GGA-PBEsol run on Ge4SnSiN8 in Pm, No. 6 finished: volume = 13 Å³ per atom
r²SCAN run on H4MgMnO4, isolated sheet (remark: not the ground state) finished: electron affinity = 1.0 eV
MACE-MPA-0 (machine-learned potential) run on Mg3Cd3Se5S in P31m, No. 157 finished: formation energy = -1.0 eV per atom
EAM (force field) run on ordered W0.8Mo0.2 in Fmmm, No. 69, (010) surface plane, 6.7 Å film finished: surface energy = 2.5 J/m²
DFT-LDA run on TiVSi4 in Amm2, No. 38, (010) surface plane, 3.4 Å film finished: calculated band gap = 0.0 eV
r²SCAN+rVV10 run on TaNSe in P21/c, No. 14, (001) surface plane, 5.6 Å film finished: ionization energy = 5.9 eV
HSE run on ordered Sr0.5Ba0.5H2 in P4/mmm, No. 123 finished: calculated widest gap near the Fermi level = 1.600 eV, calculated gap between filled and empty levels = 1.600 eV
AM05 run on Sn2PbSiGe4 in Pm, No. 6 (remark: doubtful: it includes the strain energy of another functional's geometry) finished: energy of mixing from SnSiGe2 and SnPbGe2 in the Pm structure = 30.02 meV/atom
DFT-LDA run on Li2N2SO5 in C2, No. 5 finished: electron effective mass = 1.58 electron masses
GGA-PBEsol run on silver aluminum telluride (AgAlTe2) in I-42d, No. 122, (110) surface plane, 13.2 Å film finished: ionization energy = 5.3 eV
PBEsol+D3(BJ) run on Cu in Fm-3m, (111) surface, 22.7 Å film (remark: doubtful: it includes the strain energy of another functional's geometry) finished: surface energy = 2.6 J/m²; vs lab value: Cu (Fm-3m): mean surface energy 1.7 J/m² (solid-vapor)
HSE06@PBE run on ZrSiC2 in P63mc, No. 186, (10-10) surface plane, 8.5 Å film finished: electron affinity = 2.7 eV
r²SCAN run on Sn2GeSiO8 in Cmmm, No. 65 finished: lattice constant a = 6.347 Å, lattice constant b = 6.481 Å, lattice constant c = 6.004 Å
MACE-MPA-0 (machine-learned potential) run on L10 PdPt finished: volume = 15 Å³ per atom
HSE run on ordered PbS0.5Te0.5 in R-3m, No. 166 finished: calculated widest gap near the Fermi level = 1.033 eV, calculated gap between filled and empty levels = 1.033 eV
BLYP+D3(BJ) run on SrSi2 in P4332 (remark: doubtful: it includes the strain energy of another functional's geometry) finished: formation energy = -0.5 eV per atom; vs lab value: SrSi2 (I41/amd): formation enthalpy -120.9 kJ/mol (298 K, Knudsen effusion mass spectrometry and weight loss)
GGA-PBE run on FeNiB2 in P21/m, No. 11, (010) surface plane, 9.0 Å film (remark: doubtful) finished: surface energy = 3.0 J/m²
GGA-PBEsol run on CdAg in P-6m2, No. 187, (11-20) surface plane, 10.5 Å film finished: work function = 4.2 eV
rev-vdW-DF2 run on ScVAs2Br2 in Pm (remark: doubtful: it includes the strain energy of another functional's geometry) finished: formation energy = -0.8 eV per atom
GGA-PBE run on LuAuSn in F-43m, (110) surface, 11.8 Å film finished: work function = 4.1 eV
GGA-PBEsol run on Mg2HgZnSe4 in Cm, No. 8, (010) surface plane, 8.4 Å film finished: mean distance to the nearest neighbour = 2.477 Å, distance between the film's outermost nuclei = 6.999 Å, shortest distance between two atoms = 2.373 Å
r²SCAN run on AgBiPI in R3m, No. 160, (11-20) surface plane, 8.1 Å film (remark: doubtful: it includes the strain energy of another functional's geometry) finished: surface energy = 0.2 J/m²
GGA-PBEsol run on GeSb2SeTe3, neutral germanium vacancy (VGe) in a sheet, 28-atom cell (remark: doubtful) finished: work function = 5.2 eV
GGA-PBEsol run on marcasite-type RuAs2 in Pnnm, (010) surface, 9.3 Å film finished: mean distance to the nearest neighbour = 2.395 Å, distance between the film's outermost nuclei = 7.949 Å, shortest distance between two atoms = 2.307 Å
r²SCAN run on BaTeS2 in P-421m, No. 113, (100) surface plane, 3.6 Å film finished: electron affinity = 3.3 eV
PET-OMat-S (machine-learned potential) run on Pt4Ni3 in Cm, No. 8 finished: bulk modulus = 218 GPa
GGA-PBE run on MoReS2Te2 in Imm2, No. 44, substitutional niobium on the molybdenum site (NbMo), 1 in 4 finished: substitution energy = -0.4 eV
GGA-PBE run on NaCl-type chromium monotelluride, substitutional iron on the chromium site (FeCr), 1 in 16 finished: substitution energy = 0.7 eV
AM05 run on ordered Si0.5Ge2.5N4 in Pm, No. 6, substitutional boron on the germanium site (BGe) (site 3 of 5), 1 in 10 (remark: doubtful) finished: net spin moment of the cell = 0.214 μB, largest spin moment on one atom = 0.143 μB
revTPSS run on ZnSn2O5 in Cmcm, (001) surface, 15.4 Å film (remark: doubtful: it includes the strain energy of another functional's geometry) finished: surface energy = 1.7 J/m²
GGA-PBE run on MgZn3Ge4O12 in C2, No. 5 finished: electron effective mass = 0.31 electron masses
GGA-PBE run on C49 hafnium disilicide in Cmcm, No. 63 finished: density of states within about 0.4 eV of the Fermi level = 0.245 states/eV per atom